First-principles data

When NbO in No. 221 (ε_[111] = -0.5%, uniaxial) is calculated with LDA, the volume is 12.3 Å³/atom. When unstrained NbO (Pm-3m) is measured, the volume is 12.44 Å³/atom (diffraction).